First-principles data

In the lab, Co2FeGa (Fm-3m) shows a volume of 11.80 Å³/atom (diffraction). When Co$_{2}$FeGa in Fm$\bar{3}$m is calculated with DFT-LDA, the average volume per atom is 10.8 Å3/atom.
We ran PET-OMAD-S (machine-learned potential) on MgIn$_{2}$P$_{2}$ in P6$_{3}$/mmc and found that its heat of formation is -0.28 eV per atom.
We ran GGA-PBEsol on ordered ZrVSi$_{0.25}$Ge$_{0.75}$ in Pm and found that its lowest optical phonon frequency at Γ (imaginary shown as negative) is 115.9 cm⁻¹.
When UCuGe in P$\bar{6}$m2 is calculated with GGA-PBEsol, the average volume per atom is 18.3 Å3/atom.
When ordered Na$_{0.5}$Li$_{0.5}$VS$_{2}$ in P$\bar{3}$m1 is calculated with HSE06 hybrid DFT, the Debye temperature from elastic constants is 549.4 K.
When SrAg$_{2}$SeTe in P3m1 (+3% biaxial strain in the (10-10) plane, other dimensions held) is calculated with DD-PBE0, the calculated lowest direct bandgap is 0.987 eV.
When Sr$_{2}$Zr$_{3}$O$_{8}$ in C2/m (at 4 GPa) is calculated with r2SCAN+D3(BJ)-ATM, the m$_{h}$* (harmonic average over directions) is 2.122 m_e.
We ran HSE06 hybrid DFT on BeHg$_{6}$Te$_{7}$ in R3 and found that its heat of formation is -0.29 eV per atom.
We ran r2SCAN+rVV10 on Ge$_{2}$TiCl$_{7}$F in Cm and found that its heat of formation is -1.51 eV per atom.
When Ga$_{3}$B$_{3}$As$_{4}$Sb$_{2}$ in P3m1 is calculated with r2SCAN meta-GGA, the heat of formation is -0.02 eV per atom.
When Mg6Si2NF in Fm-3m is calculated with r2SCAN meta-GGA, the cell length a is 8.523 angstrom, the D$_{calc}$ is 2.522 g cm⁻³, the mean nearest-neighbour (NN) spacing is 2.263 angstrom, the shortest bond length from Si to its first coordination sphere is 3.014 angstrom and the longest Si bond length in the first coordination shell is 3.014 angstrom.
When MnPd$_{8}$ in I4/mmm is calculated with r2SCAN meta-GGA, the net magnetization is 0.77 μB per atom.
We ran r2SCAN+D3(BJ) on C$_{6}$H$_{8}$Ga$_{2}$O$_{4}$ in P$\bar{1}$ and found that its heat of formation is -0.63 eV per atom.
We ran r2SCAN meta-GGA on Ba$_{2}$Li$_{3}$Se$_{2}$Te$_{2}$ in I4/mmm and found that its D$_{calc}$ is 4.643 g cm⁻³, its mean nearest-neighbour (NN) spacing is 2.839 angstrom, its cell length a is 5.085 angstrom, its lattice constant c is 19.60 angstrom and its mean Li-site bond distance (CN = 4) is 2.670 angstrom.
We ran r2SCAN meta-GGA on Nd2MnGaO6 in P21/c (remark: 4f levels left out) and found that its calculated lowest unoccupied minus highest occupied band energy on the Brillouin-zone sampling grid (can exceed the band gap, 0 if smaller than 0.1 eV) is 0.86 eV.
We ran DFT-LDA on Ca$_{2}$Co$_{3}$As$_{4}$ in P4mm and found that its calculated band gap is 0.00 eV.
We ran r2SCAN meta-GGA on Mg$_{2}$AgF$_{5}$ in Cmcm (+2% biaxial strain in the (001) plane) and found that its strain energy per atom is 4.074 meV atom⁻¹ and its average in-plane normal stress (+ tensile, − compressive) is 2.598 GPa.
We ran PBEsol+DMFT on Nb$_{2}$MoCrN$_{4}$ in P$\bar{6}$m2 and found that its maximum dynamically screened moment of a d shell in the paramagnetic state is 0.724 μB, its largest unscreened (instantaneous) d-shell local moment is 2.022 μB and its quasiparticle mass enhancement is 1.478.
When P (Cmce) is measured, the volume is 19.03 Å³/atom (293 K, diffraction). When P in R-3m is calculated with MACE-MPA-0+D3(BJ) (machine-learned potential), the average volume per atom is 24.7 Å3/atom.
When SrPtGa6 in P4/mmm is calculated with GGA-PBEsol, the average volume per atom is 19.2 Å3/atom.
When ordered Sn$_{0.5}$Ge$_{0.5}$SSe in Cm (+2% biaxial strain in the (100) plane) is calculated with AK13 (remark: doubtful), the m$_{e}$* is 0.60 m_e.
When Cr4AgZnTe8 in F-43m is calculated with GGA-PBEsol, the heat of formation is -0.17 eV per atom.
We ran GGA-PBEsol on Co$_{5}$Ru$_{4}$ in I4/mmm and found that its average DOS within approximately ±0.2 eV of the Fermi level is 1.243 states/eV per atom, its electron spin polarization in an energy window around E$_{F}$ is -6.35 % and its maximum local spin moment is 0.352 μB.
Experiment gives LaMn7O12 (C2/m) an ordered moment of 3.86 μB (for Mn, the largest, on the A-site manganese, at 1.5 K, by neutron diffraction, on a powder). When cubic quadruple perovskite LaMn$_{7}$O$_{12}$ (at 2 GPa) is calculated with HSE06 hybrid DFT, the maximum local spin moment is 3.938 μB.